DFT results

orthorhombic YNiSi [Pnma, #62] was studied in DFT (r2SCAN), where its B_0 equals 116 GPa.
Within DFT (r2SCAN), monoclinic TlC4N4H2 [C2/c, #15] is found to have a B_0 of 17 GPa.
orthorhombic GdSb2 [Cmce, #64] was studied in r2SCAN+rVV10, where its B_0 equals 64 GPa.
tetragonal TcAlGe [I4/mmm, #139] was studied in DFT (r2SCAN), where its B_0 equals 141 GPa.
rhombohedral PdPt2Sb2 [R-3m, #166] was studied in r2SCAN+rVV10, where its B_0 equals 144 GPa.
Within DFT (r2SCAN), hexagonal Nb2Co12P7 [P-6, #174] is found to have a B_0 of 241 GPa.
Within DFT (r2SCAN), orthorhombic KLi2BO3 [Pnma, #62] is found to have a B_0 of 52 GPa.
rhombohedral Cs4MgCl6 [R-3c, #167] was studied in DFT (r2SCAN), where its B_0 equals 15 GPa.
cubic YCu4Ag [F-43m, #216] was studied in DFT (r2SCAN), where its B_0 equals 119 GPa.
Within r2SCAN+rVV10, orthorhombic CsLaZnS3 [Cmcm, #63] is found to have a B_0 of 29 GPa.
Within DFT (r2SCAN), triclinic Ag16Cd7AuSi8O32 [P1, #1] is found to have a B_0 of 81 GPa.
SrRh2Ga2 [Fddd] was studied in DFT (r2SCAN), where its B_0 equals 87 GPa.
monoclinic NiSbS3 [C2/m, #12] was studied in r2SCAN+rVV10, where its B_0 equals 52 GPa.
CuSbAs2 [I-42d] was studied in DFT (r2SCAN), where its B_0 equals 67 GPa.
Within DFT (r2SCAN), orthorhombic TaAu2 [Immm, #71] is found to have a B_0 of 207 GPa.
NaHf3Te6 [C2/m] was studied in r2SCAN+rVV10, where its B_0 equals 25 GPa.
Within DFT-PBEsol, beta-PdCu is found to have a B_0 of 186 GPa.
tetragonal HgCd4Ga2Se8 [I-4m2, #119] was studied in r2SCAN+rVV10, where its B_0 equals 45 GPa.
Within r2SCAN+rVV10, SrAg2SiSe4 [I222] is found to have a B_0 of 47 GPa.
FeSi-type RuSi [P213] was studied in DFT (r2SCAN), where its B_0 equals 222 GPa.
rhombohedral GdAg3Se3 [R-3, #148] was studied in DFT (r2SCAN), where its B_0 equals 47 GPa.
cubic perovskite SrCrO3 [Pm-3m] was studied in DFT (r2SCAN), where its B_0 equals 194 GPa. When SrCrO3 (Pm-3m) is measured, the bulk modulus is 178 GPa (perovskite, 298 K, high-pressure x-ray diffraction).
Within DFT (r2SCAN), orthorhombic Ca3Pd2P3 [Cmcm, #63] is found to have a B_0 of 73 GPa.
Sr4Pd3Zn [Pmm2] was studied in r2SCAN+rVV10, where its B_0 equals 39 GPa.
Within DFT (r2SCAN), ilmenite-type CaSnO3 is found to have a B_0 of 138 GPa. In experiments on CaSnO3 (GdFeO3-type perovskite, Pnma), the bulk modulus is 163 GPa (isothermal, from high-pressure compression).
monoclinic Li2CuF4 [Pc, #7] was studied in DFT (r2SCAN), where its B_0 equals 59 GPa.
orthorhombic BaRh3Si2 [Imma, #74] was studied in DFT (r2SCAN), where its B_0 equals 147 GPa.
Within DFT-PBEsol, orthorhombic HoGaO3 [Pnma, #62] is found to have a B_0 of 197 GPa.
monoclinic ZrTi3N [Cm, #8] was studied in DFT (r2SCAN), where its B_0 equals 132 GPa.
rhombohedral TaNbC2 [R-3m, #166] was studied in DFT (r2SCAN), where its B_0 equals 325 GPa.
Within r2SCAN+rVV10, monoclinic Y2O3 [C2/m] is found to have a B_0 of 157 GPa. Experimentally, it has a bulk modulus of 155 GPa (powder, pressure-volume equation of state).
triclinic PrZr6Sb7O24 [P1, #1] was studied in DFT (r2SCAN), where its B_0 equals 74 GPa.